With LDA, we obtain for AgHS [Aem2, #39] (-0.75% biaxial strain in the (100) plane) (remark: doubtful: it relaxed to a cell whose proportions differ from the given one's by over 8%) a volume of 16.7 Å³ per atom.
With N12, we obtain for In4GaP2Sb3 [R3m] a volume of 29.4 Å³ per atom.
With PBEsol, we obtain for In5AlGa2N8 [Cm, #8] a volume of 13.7 Å³ per atom.
With PBEsol, we obtain for Rb4K4SeS3 [Pm, #6] a volume of 32.4 Å³ per atom.
With HSE12s, we obtain for Mo3In [P4/mmm, #123] a volume of 16.8 Å³ per atom.
With Tersoff (force field), we obtain for Si5C3 [R3m, #160] a volume of 12.1 Å³ per atom.
Calculations on PdPtAuCu2 [Cm, #8] (at 2.5 GPa) with PET-OMat-S (machine-learned potential) yield a volume of 14.4 Å³ per atom.
Calculations on BaRhPO6 [P312, #149] with SevenNet-0+D3(BJ) (machine-learned potential) yield a volume of 13.6 Å³ per atom.
Calculations on Ba2CuZn [R3m] with HSE06 yield a volume of 39.2 Å³ per atom.
Measurements on Ti2N (I41/amd) find a volume of 12.58 Å³/atom (diffraction). With LDA, we obtain for δ′-Ti2N [I41/amd] a volume of 12.0 Å³ per atom.
Measurements on unstrained Nb3Ir (Pm-3n) find a volume of 16.89 Å³/atom (diffraction). Calculations on A15 Nb3Ir (+0.5% biaxial strain in the (001) plane) with HSE06 yield a volume of 17.0 Å³ per atom.
With SOGGA, we obtain for BaAgBr6 [R-3m, #166] a volume of 29.7 Å³ per atom.